DFT results

## Nb₂WVO₈ in Cmmm
HSE results
remark: not the ground state
largest spin moment on one atom: 1.552 μB

## Cs₂ReF₆ (cesium hexafluororhenate(IV)) in P-3m1, (0001) plane strained biaxially by +0.75%
GGA-PBEsol results
largest spin moment on one atom: 2.457 μB
energy relative to the unstrained cell: 0.071 meV/atom
mean in-plane stress, positive in tension: 0.337 GPa

## C₈H₂₀AsLiO₄ in C2/c, pressure: 12 GPa
mTASK results
largest spin moment on one atom: 0.848 μB

## Ta₂MnS₂Se₄ in P3m1, magnetic ordering: ferromagnetic
HSE results
largest spin moment on one atom: 3.776 μB

## FeCoC in P2/m, spiral order, spins rotating in 90° steps
DFT-LDA results
largest spin moment on one atom: 0.881 μB
energy relative to the parallel start: 23.40 meV per Fe atom

## Na₂MnS₂ in Ibam
rMS-RPBEl results
remark: not the ground state
largest spin moment on one atom: 4.281 μB

## Ca₂CuF₈ in C2/m, +3% biaxial strain parallel to (010), zero out-of-plane strain
HSE results
largest spin moment on one atom: 0.575 μB

## CrTe (chromium monotelluride) in I-4m2
HSE results
remark: not the ground state
largest spin moment on one atom: 3.777 μB
experiment: CrTe (NiAs type, P63/mmc): ordered moment = 2.45 μB (for Cr)

## BaFeTeO₆ in P312
WC results
largest spin moment on one atom: 1.772 μB

## Na2SrMnP2O8 in P-3m1
revTPSS results
largest spin moment on one atom: 4.482 μB

## NdOI in P4/nmm
HSE06+D3(BJ) results
largest spin moment on one atom: 2.898 μB

## CuZnP₂O₇ in C2/m
HSE results
remark: not the ground state
largest spin moment on one atom: 0.805 μB

## Ba2UNiO6 in Fm-3m
HSE results
largest spin moment on one atom: 1.695 μB

## α-MnMoO4-type chromium vanadate in C2/m, pressure: 4.5 GPa
GGA-PBEsol results
largest spin moment on one atom: 2.568 μB
experiment: CrVO4 (CrVO4 type, Cmcm) at ambient pressure: ordered moment = 2.1 μB (for Cr, neutron diffraction)

## PbNiC₂O₆ in R-3m
LDA+U results
largest spin moment on one atom: 1.806 μB

## NiPbF₆ in R-3
LDA+U results
largest spin moment on one atom: 1.819 μB

## HfTiVS₆ in P3m1
HSE12s results
largest spin moment on one atom: 1.190 μB

## Cs₂CaV₂O₇ in I4/mmm
r²SCAN results
largest spin moment on one atom: 0.000 μB

## Rb₂FeF₅ in P4/mmm, uniaxially strained by +1.5% along [001]
r²SCAN results
largest spin moment on one atom: 4.220 μB
energy relative to the unstrained cell: 1.068 meV/atom
uniaxial stress, positive in tension: 1.349 GPa
experiment: unstrained Rb2FeF5 (Pnma): ordered moment = 3.5 μB (for Fe, extrapolated to 0 K)

## La₂CoO₄ in Cmce, ferromagnetic (001) sheets with alternating magnetization
r²SCAN results
largest spin moment on one atom: 2.336 μB
experiment: La2CoO4 (Cmce): ordered moment = 2.9 μB (for Co)

## Ra₂LaOsO₆ in Fm-3m, (001) plane strained biaxially by +2%
HSE results
largest spin moment on one atom: 2.235 μB

## K2NiF4-type La₂NiO₄
PBEsol+U results
largest spin moment on one atom: 1.689 μB
experiment: La2NiO4 (phase not stated): ordered moment = 1.68 μB (for Ni, neutron diffraction)

## CrPd5Te in P4/mmm
HSEsol results
largest spin moment on one atom: 3.794 μB

## Cs2RbFeF6 in I4/m, spins ferromagnetic
HSE results
largest spin moment on one atom: 4.344 μB

## ordered Hf₀.₅Ti₀.₅Br₃ in P-31m
GGA-PBEsol results
remark: doubtful: the k-mesh, or the interpolation on it, may be too coarse
largest spin moment on one atom: 0.460 μB

## H₄FeO₂Cl₂ in C2/m, uniaxially strained by +3% along [001]
GGA-PBEsol results
largest spin moment on one atom: 3.540 μB
uniaxial stress, positive in tension: 0.979 GPa

## Eu₃Sn₂Se₂Te₃ in C2/m
r²SCAN results
largest spin moment on one atom: 6.552 μB

## Cu₄O₃ in I4₁/amd
HISS results
largest spin moment on one atom: 0.755 μB
experiment: ordered moment = 0.46 μB (for Cu, on Cu²⁺, the only magnetic site, by neutron diffraction, on a natural single crystal)

## Ba₂MnTeO₆ in I4/mmm
GGA-PBEsol results
remark: not the ground state
largest spin moment on one atom: 4.109 μB
experiment: Ba2MnTeO6 (Fm-3m): ordered moment = 4.34 μB (for Mn, 2.1 K, neutron powder diffraction)

## Nb2RuIrO8 in Imm2
r2SCAN+SOC results
largest spin moment on one atom: 0.714 μB
largest orbital moment on one atom, in size: 0.048 μB

## MnVSe₃ in P2₁/m
r2SCAN+rVV10 results
largest spin moment on one atom: 3.796 μB

## Li₃NpSe₄ in Fmmm
GGA-PBEsol results
remark: doubtful
largest spin moment on one atom: 2.418 μB